[HSE06 hybrid DFT] monoclinic Ba₂YZrO₆ (C2/m, monoclinic), biaxially strained by +1.2% in the (001) plane: V/N = 16 Å³ per atom
[MACE-MPA-0 (machine-learned potential)] rhombohedral RbScC₂S₆ (R3̄, rhombohedral) (remark: doubtful: it relaxed to a cell whose proportions differ from the given one's by over 8%): V/N = 25 Å³ per atom
[PET-OMAD-S (machine-learned potential)] orthorhombic InGa₂Al₃P₆ (Pmm2, orthorhombic): V/N = 21 Å³ per atom
[r2SCAN meta-GGA] rhombohedral ordered Si₀.₅Ge₀.₅ (R3̄m, rhombohedral), biaxially strained by +2% in the (112̄0) plane: V/N = 22 Å³ per atom
[PET-OMat-S (machine-learned potential)] cubic BaFeO₃ (Pm3̄m, cubic), P = 3 GPa: V/N = 13 Å³ per atom [experiment: BaFeO3 (R3m) at ambient pressure: volume 13.08 Å³/atom (293 K, diffraction)]
[DFT-LDA] trigonal HfNb₂S₆ (P3̄1m, trigonal): V/N = 19 Å³ per atom
[PBEsol+D3(BJ)] tetragonal RbLiTe (P4/nmm, tetragonal): V/N = 29 Å³ per atom
[DFT (PBEsol)] cubic PdAg (Fd3̄m, cubic): V/N = 15 Å³ per atom
[r2SCAN meta-GGA] Y2In2GaN5 (R-3m), -1.5% biaxial strain in the (10-10) plane: V/N = 13 Å³ per atom
[HSE06 hybrid DFT] rhombohedral ordered Zn₀.₈Hg₀.₂S₀.₂Te₀.₈ (R3m, rhombohedral): V/N = 28 Å³ per atom
[optB88-vdW] tetragonal ZnSiSb₂ (I4̄2d, tetragonal), biaxially strained by -0.5% in the (100) plane: V/N = 28 Å³ per atom
[r2SCAN meta-GGA] tetragonal AuGaSe₂ (I4̄2d, tetragonal): V/N = 25 Å³ per atom
[PET-OMAD-S (machine-learned potential)] triclinic SrAuIn (P1̄, triclinic): V/N = 26 Å³ per atom
[PET-OMAD-S (machine-learned potential)] monoclinic ordered Sn₀.₂₅Si₀.₂₅Ge₀.₅ (C2/m, monoclinic): V/N = 25 Å³ per atom
[r2SCAN+D3(BJ)] monoclinic ordered MgVI₀.₅Br₃.₅ (Cm, monoclinic) (remark: not the ground state): V/N = 27 Å³ per atom
[r2SCAN+D3(BJ)] rhombohedral HfSnPtSe₆ (R3, rhombohedral), P = 1.5 GPa: V/N = 24 Å³ per atom